DFT results

Q: What does rVV10 give for palladium cadmium antimonide (PdCdSb₃) in I4mm, no. 107?
A: The volume is 25.6 Å³/atom.

Measurements on unstrained CdTe (F-43m) find a highest zone-centre phonon of 141 cm⁻¹ (Raman scattering).
Task: estimate the DFT-PBE result for zincblende cadmium telluride (+2.4% biaxial strain in (001), no Poisson relaxation) (remark: without LO-TO splitting).
Answer: highest zone-center phonon frequency 120 cm-1